Within GLLB-SC, 2H-WSe₂ is found to have a computed band-gap energy of 1.5 eV. Measurements on it find a band gap of 1.2 eV (2H, bulk, indirect).

Within GGA-PBEsol, InGa₂AlAs₄ (P4̄m2, tetragonal) (-3.6% uniaxial strain along [100], other dimensions held) is found to have a computed band-gap energy of 0.4 eV.

Within PBE0@PBE, Hf₂GeSiO₈ (I4̄, tetragonal) is found to have a computed band-gap energy of 7.3 eV.

Within HSE06@PBE, AgNbS₃ (R3c, rhombohedral) is found to have a computed band-gap energy of 1.1 eV.

Mo₂S₃Se (P3m1, trigonal) was studied in r²SCAN, where its computed band-gap energy equals 0.8 eV. In the lab, Mo2S3Se (alloy, P63/mmc) shows an optical gap of 1.79 eV (1 layer, photoluminescence).

Within HSE06@PBE, orthorhombic NaH₂N (+4.5% uniaxial strain along [001]) is found to have a computed band-gap energy of 3.3 eV.

Na5CoSO2 (P4/mmm) (-1.5% biaxial strain in the (001) plane, other dimensions held) was studied in PBE0, where its computed band-gap energy equals 3.3 eV.

LiCl (P6₃mc, hexagonal) was studied in PBE0@PBE, where its computed band-gap energy equals 8.1 eV. Experiment gives LiCl (NaCl structure, Fm-3m) a band gap of 9.3 eV.

Cs₂TaNbO₆ (P4/mmm, tetragonal) was studied in r²SCAN, where its computed band-gap energy equals 1.7 eV.

spinel FeIn₂S₄ (no spin) was studied in HSE03, where its computed band-gap energy equals 0.0 eV. As measured, FeIn2S4 (alloy, Fd-3m) has a band gap of 1.46 eV (20 K, optical transmission).

Cd₃HgTe₄ (P4̄3m, cubic) (at 2 GPa) was studied in DFT-LDA, where its computed band-gap energy equals 0.3 eV. Experimentally, Cd0.75Hg0.25Te (alloy, F-43m) has an optical gap of 1.03 eV (film, electrodeposited, annealed at 300 C, optical absorption).

BiTaTe₄ (R3̄m, rhombohedral) was studied in HSE, where its computed band-gap energy equals 0.0 eV.

LiAgTaNbO₆ (R3, rhombohedral) (+2% uniaxial strain along [1-100]) was studied in GGA-PBE, where its computed band-gap energy equals 2.1 eV.

CSi₃ (P3m1, trigonal) was studied in DFT-LDA, where its computed band-gap energy equals 0.0 eV.

NiCo₂Al₆ (P4/mmm, tetragonal) (at 4 GPa) was studied in PW91, where its computed band-gap energy equals 0.0 eV.

NiAs-type BaO (P63/mmc) (-1% biaxial strain in the (0001) plane) was studied in GW (G0W0@PBEsol), where its computed band-gap energy equals 3.7 eV. Measurements on unstrained BaO (phase not stated) find a band gap of 3.8 eV (123 to 303 K).

Within r²SCAN, MoSi2-type AlAu₂ is found to have a computed band-gap energy of 0.0 eV. In experiments on AlAu2 (phase not stated), the band gap is 0 eV (metallic, no gap).

Within RPBE, PtAs₂ (Pnnm, orthorhombic) (on the lattice of NiAs2) is found to have a computed band-gap energy of 0.0 eV. Experiment gives unstrained PtAs2 (Pa-3) a band gap of 0.55 eV.

Within HSE, HgSiO₃ (C2/m, monoclinic) (at 6 GPa) is found to have a computed band-gap energy of 1.9 eV.

Pb₃HfTi₂O₉ (P4/mmm, tetragonal) was studied in r²SCAN, where its computed band-gap energy equals 2.0 eV.

ThZn₂ (P6/mmm, hexagonal) (on the lattice of ThNi2) was studied in GGA-PBEsol, where its computed band-gap energy equals 0.0 eV.

β-Si₃N₄ (started as P63/m) was studied in HSE, where its computed band-gap energy equals 5.7 eV. When Si3N4 (amorphous) is measured, the band gap is 5.0 eV (298 K).

Within PBE+D3(BJ), WSeTe (P6₃mc, hexagonal) (+2% uniaxial strain along [11-20], other dimensions held) is found to have a computed band-gap energy of 0.7 eV.

Within WC, CdSnO₃ (C2/m, monoclinic) (-3% biaxial strain in the (001) plane, other dimensions held) is found to have a computed band-gap energy of 0.7 eV. When unstrained CdSnO3 (Pnma) is measured, the band gap is 3.0 eV (powder).

MgZnO₂ (P4/mmm, tetragonal) was studied in GLLB-SC, where its computed band-gap energy equals 3.1 eV. When MgZnO2 (alloy, P63mc) is measured, the band gap is 4.5 eV (film).

AlB₆N₇ (Fmm2, orthorhombic) was studied in WC, where its computed band-gap energy equals 3.1 eV.

Within PW91, ZrTaSi₂ (Pmc2₁, orthorhombic) is found to have a computed band-gap energy of 0.0 eV.

AuMn₂FeO₄ (Pmmm, orthorhombic) was studied in DFT-LDA, where its computed band-gap energy equals 0.0 eV.

rutile SnO₂ (+2.4% biaxial strain in the (110) plane, other dimensions held) was studied in GW (G0W0@PBE), where its computed band-gap energy equals 1.5 eV. Experimentally, unstrained SnO2 (rutile, P42/mnm) has a band gap of 3.8 eV (powder, UV-vis-NIR diffuse reflectance).

PtCu₂Al (R3m, rhombohedral) was studied in GGA-PBEsol, where its computed band-gap energy equals 0.0 eV.

Within r²SCAN, Sc2O3 (R3m) (at 4 GPa) is found to have a computed band-gap energy of 3.4 eV. As measured, Sc2O3 (Ia-3) at ambient pressure has a band gap of 6.0 eV (approximate).

MgZn3O4 (Cm) (+3% uniaxial strain along [001]) was studied in GGA-PBEsol, where its computed band-gap energy equals 1.1 eV. In the lab, Mg0.25Zn0.75O (alloy, wurtzite, P63mc) shows a band gap of 3.8 eV (film, 300 K, optical absorption).